First-principles data

With PBE+D3, we obtain for a neutral vacant Zn site in wurtzite ZnO (36-atom simulation cell) (remark: doubtful: the moment doesn't fit the electron count, so bands are partly filled on this k-mesh) a calculated widest gap near the Fermi level of 1.125 eV and a calculated gap between filled and empty levels of 0.000 eV. In the lab, undoped ZnO (P63mc) shows a band gap of 3.37 eV (300 K).
Calculations on neutral antisite Zn on the Hg sublattice (next to 1 S and 3 Se) in Hg2Zn2S3Se in P3m1 (32-atom simulation cell) with HSEsol yield a calculated widest gap near the Fermi level of 0.782 eV and a calculated gap between filled and empty levels of 0.782 eV.
With revPBE, we obtain for a Ru-on-Ti substitution in a sheet of TiBr3 (1 of 8 replaced) a calculated widest gap near the Fermi level of 0.389 eV and a calculated gap between filled and empty levels of 0.000 eV.
With DFT (r2SCAN), we obtain for ZrSiC2 in R3m a calculated widest gap near the Fermi level of 1.382 eV and a calculated gap between filled and empty levels of 1.382 eV.
Calculations on an Ag-on-Zn substitution in K4ZnP2 in R-3m ((0001) biaxial strain ε∥ = +3% (ordered-cell indexing), 1 of 4 sublattice sites) with HSE03 yield a calculated widest gap near the Fermi level of 0.799 eV, a calculated gap between filled and empty levels of 0.401 eV, a net spin moment of the cell of 1 μB and a largest spin moment on one atom of 0.164 μB.
Calculations on a Zn-on-Sb substitution (5-fold site) in a sheet of Sb2STe2 (1 of 12 replaced) with DFT (PBE) yield a calculated widest gap near the Fermi level of 0.944 eV and a calculated gap between filled and empty levels of 0.000 eV.
With PBE0@PBE, we obtain for MgZnO2 in Cm a calculated widest gap near the Fermi level of 4.635 eV and a calculated gap between filled and empty levels of 4.635 eV. As measured, Mg0.5Zn0.5O (alloy) has a band gap of 4.5 eV (film, metastable solid solution).
With HSE06@PBE, we obtain for ZrSSe in C2/m a calculated widest gap near the Fermi level of 1.512 eV and a calculated gap between filled and empty levels of 1.512 eV. When ZrSSe (alloy, P-3m1) is measured, the band gap is 1.32 eV (optical absorption).
Calculations on a neutral O vacancy (12-fold site) in LaYO3 in P3m1 (30-atom cell) with DFT (PBE) yield a calculated widest gap near the Fermi level of 2.746 eV and a calculated gap between filled and empty levels of 0.928 eV.
Calculations on KBiTe2 in R-3m (under -0.8% of biaxial strain in the (0001) plane) with DFT (r2SCAN) yield a calculated widest gap near the Fermi level of 1.444 eV and a calculated gap between filled and empty levels of 1.444 eV.
Calculations on a neutral vacant Si site (site 3 of 5) in GeSi5N8 in Pm (28-atom simulation cell) with DFT-LDA (remark: doubtful: the moment doesn't fit the electron count, so bands are partly filled on this k-mesh) yield a calculated widest gap near the Fermi level of 3.200 eV and a calculated gap between filled and empty levels of 0.000 eV.
Calculations on WMoSe4 in P-6m2 ((0001) biaxial strain, ε∥ = -1.6%) with HSE06@PBE yield a calculated widest gap near the Fermi level of 1.288 eV and a calculated gap between filled and empty levels of 1.288 eV. Experimentally, Mo0.5W0.5Se2 (monolayer, P63/mmc) has an optical gap of 1.65 eV (monolayer, 12 K, photoluminescence).
Calculations on neutral antisite Ag on the In sublattice in chalcopyrite AgInSe2 in I-42d (32-atom simulation cell) with DFT (r2SCAN) yield a calculated widest gap near the Fermi level of 0.372 eV and a calculated gap between filled and empty levels of 0.000 eV. Experimentally, undoped AgInSe2 (I-42d) has a band gap of 1.23 eV (approximate).
Calculations on a Cl-on-S substitution in cubic ZrOS (1 of 8 replaced) with WC yield a calculated widest gap near the Fermi level of 2.346 eV and a calculated gap between filled and empty levels of 0.000 eV.
Calculations on a Se-on-Br substitution in Th2N2BrCl in P21/m (1 of 4 replaced) with HSEsol yield a calculated widest gap near the Fermi level of 2.676 eV, a calculated gap between filled and empty levels of 0.410 eV, a net spin moment of the cell of 1 μB and a largest spin moment on one atom of 0.509 μB.
With hybrid DFT (HSE06), we obtain for a neutral Se vacancy in a sheet of HfSSe (36-atom cell) a calculated widest gap near the Fermi level of 1.612 eV, a calculated gap between filled and empty levels of 0.153 eV and a largest spin moment on one atom of 0.000 μB.
With DFT-LDA, we obtain for a C-on-N substitution (site 3 of 16) in Si9Ge3N16 in P1 (1 of 16 replaced) a calculated widest gap near the Fermi level of 3.155 eV and a calculated gap between filled and empty levels of 0.529 eV.
With HSE06@PBE, we obtain for Na2LiN3O6 in Cm a calculated widest gap near the Fermi level of 4.099 eV and a calculated gap between filled and empty levels of 4.099 eV.
With r2SCAN+rVV10, we obtain for InAlAsSb in R3m a calculated widest gap near the Fermi level of 0.247 eV and a calculated gap between filled and empty levels of 0.247 eV.
With HSE06@PBE, we obtain for neutral antisite S on the Se sublattice in Hf2S3Se in P3m1 (24-atom simulation cell) a calculated widest gap near the Fermi level of 1.522 eV and a calculated gap between filled and empty levels of 1.522 eV.
With HSE06@PBE, we obtain for wurtzite LiF in P63mc a calculated widest gap near the Fermi level of 9.908 eV and a calculated gap between filled and empty levels of 9.908 eV. As measured, LiF (Fm-3m) has a band gap of 14.2 eV.
With DFT (PBEsol), we obtain for a Se-on-I substitution (site 1 of 2) in TlPbI3 in Cmcm (8.33% Se doping) a calculated widest gap near the Fermi level of 1.923 eV and a calculated gap between filled and empty levels of 0.000 eV. Experimentally, undoped TlPbI3 (Cmcm) has a band gap of 2.23 eV (powder, 295 K, diffuse reflectance).
Calculations on a Nb-on-Mo substitution in MoO3-II (1 of 8 replaced) with DFT (r2SCAN) yield a calculated widest gap near the Fermi level of 1.640 eV and a calculated gap between filled and empty levels of 0.000 eV. As measured, undoped MoO3 (α) has a band gap of 3.0 eV (approximate, reported values vary from 2.7 to 3.2 eV).
With hybrid DFT (HSE06), we obtain for Sn3S5Se in P3m1 a calculated widest gap near the Fermi level of 1.520 eV and a calculated gap between filled and empty levels of 1.520 eV.
With hybrid DFT (HSE06), we obtain for a neutral vacant Ba site (site 3 of 3) in gamma-Ba4Ta2O9 in P63/m (30-atom simulation cell) a calculated widest gap near the Fermi level of 4.782 eV, a calculated gap between filled and empty levels of 0.828 eV, a net spin moment of the cell of 2 μB and a largest spin moment on one atom of 0.271 μB.
With DFT (PBE), we obtain for a neutral vacant Ga site in In2GaAlN4 in P3m1 (32-atom simulation cell) a calculated widest gap near the Fermi level of 0.367 eV and a calculated gap between filled and empty levels of 0.000 eV.
Calculations on neutral antisite Ge on the Si sublattice (next to 4 Si) in GeSi2 in Imm2 (30-atom simulation cell) with HSE06@PBE (remark: doubtful: the k-points may have missed a band edge, or a crossing of bands) yield a calculated widest gap near the Fermi level of 1.151 eV and a calculated gap between filled and empty levels of 1.151 eV.
With HSE06@PBE, we obtain for a neutral vacant O site (next to 2 Al and 1 Ge) in Al4GeO8 in C2/m (26-atom simulation cell) a calculated widest gap near the Fermi level of 3.613 eV and a calculated gap between filled and empty levels of 3.613 eV.
With hybrid DFT (HSE06), we obtain for a neutral vacant Al site (site 1 of 5) in InAl5P6 in P3m1 (48-atom simulation cell) a calculated widest gap near the Fermi level of 1.521 eV and a calculated gap between filled and empty levels of 0.000 eV.
With hybrid DFT (HSE06), we obtain for an O-on-N substitution (next to 1 Al, 2 Ga and 1 Sc) in ScGaAl2N4 in Pm (+1.6% biaxial strain in the (001) plane ({10-10} of the parent hexagonal lattice), 12.5% O doping) a calculated widest gap near the Fermi level of 3.191 eV and a calculated gap between filled and empty levels of 0.000 eV.
Calculations on Mg2GeSiN4 in Pc with DFT (PBE) yield a calculated widest gap near the Fermi level of 3.434 eV and a calculated gap between filled and empty levels of 3.434 eV.
Calculations on the neutral O interstitial in WMoS4 in R3m (24-atom simulation cell) with PBE+D3(BJ) yield a calculated widest gap near the Fermi level of 0.531 eV and a calculated gap between filled and empty levels of 0.531 eV. Experiment gives Mo0.5W0.5S2 (R3m) a band gap of 2.2 eV (nanostructure, 1 layer, 295 K, scanning tunnelling spectroscopy).